Calculations on HfVAlC (P-3m1) (ordering with P-3m1 symmetry, 25% of pairs unlike) with PBE yield a ρ_calc of 7.715 g/cm³, an average distance from each atom to its closest neighbor of 2.328 Å, a unit-cell edge length a of 3.118 Å and a cell parameter along the c axis of 27.45 Å.
Calculations on BaPbHf2O6 (P4/mmm) with r2SCAN yield a ρ_calc of 9.233 g/cm³, an average distance from each atom to its closest neighbor of 2.249 Å, a unit-cell edge length a of 5.875 Å, a cell parameter along the c axis of 4.156 Å and a ⟨d⟩ from the Pb site to its 12 NNs of 2.938 Å.
With rev-vdW-DF2, we obtain for PbSnI4 (C2/m) a ρ_calc of 5.466 g/cm³, an average distance from each atom to its closest neighbor of 3.214 Å, a unit-cell edge length a of 14.46 Å, a cell parameter along the b axis of 4.535 Å, a cell parameter along the c axis of 7.853 Å and a β angle of the conventional unit cell of 100.4 degrees.
With PBEsol, we obtain for CsTlF2 (P4/mmm) a ρ_calc of 6.556 g/cm³, an average distance from each atom to its closest neighbor of 2.868 Å, a unit-cell edge length a of 4.071 Å, a cell parameter along the c axis of 5.736 Å and a ⟨d⟩ from the Tl site to its 6 NNs of 2.875 Å.
Calculations on L12 SnNi3 (Pm-3m) with PBE yield a ρ_calc of 9.397 g/cm³, an average distance from each atom to its closest neighbor of 2.641 Å, a unit-cell edge length a of 3.735 Å and a ⟨d⟩ from the Sn site to its 12 NNs of 2.641 Å. In experiments on it, a = 3.735 Å (diffraction).
With r2SCAN, we obtain for ZrTi3Si4 (Pmc2_1) (ordering with Pmc21 symmetry, 30% of pairs unlike) a ρ_calc of 4.632 g/cm³, an average distance from each atom to its closest neighbor of 2.499 Å, a unit-cell edge length a of 3.678 Å, a cell parameter along the b axis of 10.16 Å and a cell parameter along the c axis of 6.661 Å.
With PBE+D3(BJ), we obtain for stannane (Pban) a ρ_calc of 2.559 g/cm³, an average distance from each atom to its closest neighbor of 1.720 Å and a d_avg (H site to first-shell neighbours) of 2.080 Å.
Calculations on MoW4Ge3Si7 (Cm) with PBEsol yield a ρ_calc of 9.992 g/cm³, an average distance from each atom to its closest neighbor of 2.599 Å, a unit-cell edge length a of 19.93 Å, a cell parameter along the b axis of 4.573 Å, a cell parameter along the c axis of 4.572 Å and a β angle of the conventional unit cell of 96.58 degrees.
Calculations on Co3RuSi4 (R3) with PBEsol yield a ρ_calc of 7.209 g/cm³, an average distance from each atom to its closest neighbor of 2.307 Å, a unit-cell edge length a of 6.319 Å, a cell parameter along the c axis of 7.797 Å and a ⟨d⟩ from the Ru site to its 13 NNs of 2.586 Å.
With PBEsol, we obtain for MgO (Fm-3m) a ρ_calc of 3.575 g/cm³, an average distance from each atom to its closest neighbor of 2.107 Å, a unit-cell edge length a of 4.215 Å and a ⟨d⟩ from the Mg site to its 6 NNs of 2.107 Å. Experiment gives MgO (Fm-3m) a density of 3.6 g/cm³ (periclase, cubic) and a = 4.216 Å.
Calculations on CdHgBe2S4 (P3m1) with PBEsol yield a ρ_calc of 4.963 g/cm³, an average distance from each atom to its closest neighbor of 2.230 Å, a unit-cell edge length a of 3.730 Å, a cell parameter along the c axis of 12.75 Å and a ⟨d⟩ from the Be site to its 4 NNs of 2.199 Å.
With PBE+D3(BJ), we obtain for TiMo3S8 (P-6m2) a ρ_calc of 4.691 g/cm³, an average distance from each atom to its closest neighbor of 2.403 Å, a unit-cell edge length a of 3.182 Å, a cell parameter along the c axis of 23.91 Å and a ⟨d⟩ from the Ti site to its 6 NNs of 2.396 Å.